Compound & Symmetry & System & observed & Theory & Remark & Result \\
\hline
ZrGeO4 (zirconium germanate) & Cmmm & at 4.5 GPa & - & GW (G0W0 from PBE) & - & computed smallest valence-to-conduction band gap at the same k-point 2.940 eV \\
InAs & Pa-3 & - & InAs (zincblende, F-43m): bulk modulus = 60 GPa & RPBE & - & incompressibility 44 GPa \\
MoN (molybdenum mononitride) & P6_3/mmc & -1.6% equibiaxial strain in (10-10) & unstrained MoN (P63mc): band gap = 0 eV (a metal, no gap) & LDA & - & computed band gap 0.00 eV \\
BiPS4 (bismuth thiophosphate) & I-4 & in the unit cell of InPS4 & - & PBE & - & computed band gap 0.89 eV \\
InSe & - & sheet & - & SCAN & - & electron affinity 4.51 eV \\
GeSiO4 & Cmmm & +0.5% equibiaxial strain in (100) & - & PBE & - & longest O–neighbour distance in the first coordination sphere 1.967 angstrom; lattice strain perpendicular to the (100) planes -0.174 % \\
ideal beta-cristobalite germanium dioxide & - & - & - & WC & doubtful & mh* (harmonic average over directions) 1.919 m₀ \\
Ni7Ge2Si2 & P3m1 & - & - & AM05 & doubtful: it includes the strain energy of another functional's geometry & E_f -0.43 eV per atom \\
CoNiTe2 & P-3m1 & - & - & PBEsol & without LO-TO splitting & maximum zone-center phonon frequency (no LO-TO splitting) 241 cm^-1 \\
K3NbO8 & I-42m & +1.2% equibiaxial strain in (100) & - & PBEsol & - & volume per atom 15.1 Å³ per atom \\
Ru2GeSi & P2_1 & - & - & MACE-MPA-0 (machine-learned potential) & - & incompressibility 166 GPa \\
MgZn3Se4 & Cm & - & - & SCAN & - & effective mass of electrons 0.14 m₀ \\
Zn2HfSiO6 & R3 & - & - & SevenNet-0 (machine-learned potential) & - & volume per atom 10.3 Å³ per atom \\
bcc indium & - & uniaxially strained by +2% along [111], zero transverse strain & - & PBEsol & - & electronic density of states near the Fermi level (within about 0.2 eV) 0.455 states/eV per atom; Fermi-surface average of vF 15.08 10⁵ m/s; E_strained − E_unstrained 1.890 meV per atom; uniaxial stress σ (positive in tension) 0.968 GPa \\
face-centered cubic platinum & - & - & volume = 15.08 Å³/atom (diffraction) & GFN1-xTB (tight binding) & - & volume per atom 17.3 Å³ per atom \\
FeMn & Pm-3m & - & - & PBE & - & volume per atom 11.1 Å³ per atom \\
Fe5Co4Ni & Cmmm & +1.6% biaxial strain in the (001) plane & - & PBEsol & - & volume per atom 11.0 Å³ per atom \\
TiYSc2O6 & R32 & at 5 GPa & - & PBE & - & largest single-site spin moment (m_max) 0.861 μ_B \\
YGdO3 & P3m1 & - & - & PBE & - & magnetic moment per atom 1.40 μB/atom \\
AgIn & Pm & - & - & LDA & - & electronic density of states near the Fermi level (within about 0.2 eV) 0.306 states/eV per atom \\
In8Se7S & P3m1 & [11-20], [0001] shear strain component = +1.5% & - & PBE+D3(BJ) & - & mh* (harmonic average over directions) 0.110 m₀; E_strained − E_unstrained 0.211 meV per atom; shear stress τ 0.156 GPa \\
fcc nickel & - & - & C12 = 150 GPa (rounded values), C44 = 125 GPa (single crystal, 300 K), ordered moment = 0.62 μB (for Ni, neutron scattering), Poisson's ratio = 0.31 (fcc), longitudinal speed of sound = 6.04 km/s (polycrystal, 295 K), transverse speed of sound = 3000 m/s (298 K) & PBE & - & single-crystal elastic constant C12 160.1 GPa; single-crystal elastic constant C44 131.1 GPa; largest single-site spin moment (m_max) 0.721 μ_B; Poisson's ratio (Voigt–Reuss–Hill average) 0.294; longitudinal wave velocity of the polycrystalline aggregate 6.051 km s⁻¹; aggregate shear-wave velocity VS 3.271 km s⁻¹ \\
MnFeAl2 & P4/mmm & - & MnFeAl2 (alloy, Pm-3m): saturation moment per atom = 0.4725 μB (5 K, vibrating sample magnetometry) & optB86b-vdW & - & magnetic moment per atom 0.61 μB/atom \\
BaSc2ZrO6 & P4/mmm & - & - & rSCAN & - & effective mass of electrons 0.84 m₀ \\